Sr3AsSb in Pm-3m, at 1 GPa
functional: revTPSS
me*: 0.05 m₀

InI, sheet, +1% uniaxial strain in its plane, at right angles to a shortest lattice vector
functional: HSE
theoretical minimum direct band gap: 2.788 eV

PtPb4C4Sn in P3m1
functional: PET-OMat-S (machine-learned potential)
formation energy: 1.11 eV/atom

Cu in Fm-3m
functional: GGA-PBEsol
bulk modulus: 166 GPa
measured: bulk modulus = 137.8 GPa

WS2 (tungsten sulfide), 2D form, +2.4% in-plane biaxial strain
functional: DFT-LDA
ionization energy: 5.89 eV

1T-TaSe2 in P-3m1, -2% biaxial strain in the (0001) plane
functional: optB88-vdW
atomic volume: 22.1 Å³ per atom
measured: unstrained TaSe2 (P63/mmc): volume = 21.67 Å³/atom (diffraction)

In2AlAs3 (indium aluminum arsenide) in P3m1
functional: r²SCAN
unit-cell parameter a: 4.215 Å
c lattice constant: 10.34 Å
crystallographic density Dx: 5.023 g/cm3
mean nearest-neighbor separation: 2.544 Å

Ti-Mo-Ni compound Ti2Mo3Ni in P3m1
functional: LAK
atomic volume: 16.0 Å³ per atom

HfScW2Mo2 in Imm2
functional: LAK
remark: doubtful: it includes the strain energy of another functional's geometry
formation energy: 0.00 eV/atom

wurtzite GaN in P6_3mc, -1.5% axial strain in the [0001] direction
functional: Tersoff (force field)
atomic volume: 11.3 Å³ per atom
measured: unstrained GaN (P63mc): volume = 11.52 Å³/atom (diffraction)

ZrGa8 in I4/mmm
functional: DFT-LDA
atomic volume: 16.9 Å³ per atom

AuCu3-type ScIn3 in Pm-3m
functional: r²SCAN
unit-cell parameter a: 4.497 Å
crystallographic density Dx: 7.109 g/cm3
mean nearest-neighbor separation: 3.180 Å
shortest In–X distance (X in the first shell): 3.180 Å
distance from indium to the furthest atom in its first coordination sphere: 3.180 Å
measured: a = 4.477 Å (Cu3Au type)

In3Ga2AlSb6 (indium gallium aluminum antimonide) in P3m1
functional: GGA-PBEsol
atomic volume: 31.5 Å³ per atom

Ge2HfSnO6 in P4/mmm
functional: DFT-LDA
remark: doubtful: it includes the strain energy of another functional's geometry
formation energy: -1.84 eV/atom

WC-type NbN in P-6m2
functional: GGA-PBEsol
remark: doubtful: it includes the strain energy of another functional's geometry
energy relative to the rock-salt phase: -167.6 meV/atom

Co2WMoO8 (cobalt tungsten molybdenum oxide) in P2
functional: HSE
theoretical Eg: 2.56 eV

Ru-Co compound RuCo5 in Amm2, +3% isotropic strain within the (100) plane
functional: WC
net magnetic moment μ: 1.15 μB per atom

Mn3Cu2O5 (manganese copper oxide) in R-3m
functional: MACE-MPA-0 (machine-learned potential)
atomic volume: 10.7 Å³ per atom

HfWN2 (hafnium tungsten nitride) in P4/mmm
functional: PET-OMat-S (machine-learned potential)
formation energy: -0.81 eV/atom

Cs2Cr6O13 (cesium chromium oxide) in C2/m
functional: r²SCAN
maximum site-projected spin moment: 2.440 μ_B

SiO2 in P6222, +2% biaxial strain in the (10-10) plane, other dimensions held
functional: r²SCAN
mean nearest-neighbor separation: 1.624 Å
shortest Si–X distance (X in the first shell): 1.623 Å
distance from silicon to the furthest atom in its first coordination sphere: 1.627 Å

YSc2In3N6 (yttrium scandium indium nitride) in C2
functional: GGA-PBEsol
me*: 0.20 m₀

Zr-In compound ZrIn in Pm-3m
functional: PET-OMat-S (machine-learned potential)
atomic volume: 22.5 Å³ per atom

Ti4Fe2CN in P-3m1
functional: GGA-PBEsol
electronic DOS in a window of about ±0.2 eV centered on the Fermi energy: 0.632 states/eV per atom
spin polarisation near the Fermi level: -8.06 %
maximum site-projected spin moment: 0.928 μ_B